K2Pt(CN)4I2 (P21/c): theory against experiment

Volume. Calculations give 22.07 Å³/atom with r²SCAN. Measurements give 21.68 Å³/atom (diffraction).